DFT results

Within hybrid DFT (HSE06), Ti substituting for Y in Y3InO6 (R-3) (1 in 12) is found to have a calculated widest gap near the Fermi level of 2.772 eV, a calculated gap between filled and empty levels of 2.423 eV, a net spin moment of the cell of 1 μB and a largest spin moment on one atom of 0.758 μB. Measurements on Y1.5In0.5O3 (alloy, Ia-3) find a band gap of 4.7 eV (film, UV-vis transmission). ordered Ba0.5Sr0.5AgP (P-3m1) was studied in EV93, where its calculated widest gap near the Fermi level equals 0.412 eV and its calculated gap between filled and empty levels equals 0.412 eV.